{"compound": "rocksalt cesium hydride", "method": "r²SCAN+rVV10", "linear pressure coefficient of E_g [meV/GPa]": -118, "calculated band gap volume deformation potential [eV]": 1.24, "calculated direct-gap volume deformation potential a_V [eV]": 1.24, "inverse volume compressibility [GPa]": 10.5, "experiment": "bulk modulus = 8 GPa (powder, high-pressure X-ray diffraction)"}
{"compound": "YCuS2", "space_group": "Pnma", "method": "DFT-r2SCAN", "linear pressure coefficient of E_g [meV/GPa]": -13.2, "calculated band gap volume deformation potential [eV]": 1.02, "calculated direct-gap volume deformation potential a_V [eV]": 0.17, "inverse volume compressibility [GPa]": 77.0}